Simulation summary

Within PBE0, Mg$_2$ZnO$_3$ in P$\bar{3}$m1 is found to have a theoretical E$_{gap}$ of 4.70 eV.
Ga$_3$AlSb$_4$ in Cm was studied in HSE06@PBE, where its theoretical E$_{gap}$ equals 0.70 eV.
yttrium orthoaluminate (YAlO$_3$) in R$\bar{3}$c ((0001) biaxial strain, ε = +1%) was studied in GW (G0W0 from PBEsol), where its theoretical E$_{gap}$ equals 7.09 eV.
In$_2$GaAsSb$_2$ in Imm2 (+3.6% biaxial strain parallel to (010), zero out-of-plane strain) was studied in HSE06, where its theoretical E$_{gap}$ equals 0.00 eV.
As measured, MoSSe (P3m1) has an optical gap of 1.78 eV (film, 1 layer, 0 K, photoluminescence of the neutral exciton). Within GFN1-xTB (tight binding), MoSSe in Cm (remark: doubtful: it relaxed to a cell whose proportions differ from the given one's by over 8%) is found to have a theoretical E$_{gap}$ of 0.80 eV.
Within HSE06@PBE, In$_2$Ga$_2$SSe$_3$ in P3m1 (+2% biaxial strain parallel to (0001), zero out-of-plane strain) is found to have a theoretical E$_{gap}$ of 0.97 eV.
InGa$_3$Al$_2$N$_6$ in P3m1 ((0001) biaxial strain, ε = +1.2%) was studied in PBE, where its theoretical E$_{gap}$ equals 0.94 eV.
Within GFN1-xTB (tight binding), a nanosheet of zirconium diselenide (ZrSe$_2$) (+2.4% uniaxial strain along the shortest lattice vector, other dimensions fixed) is found to have a theoretical E$_{gap}$ of 0.66 eV.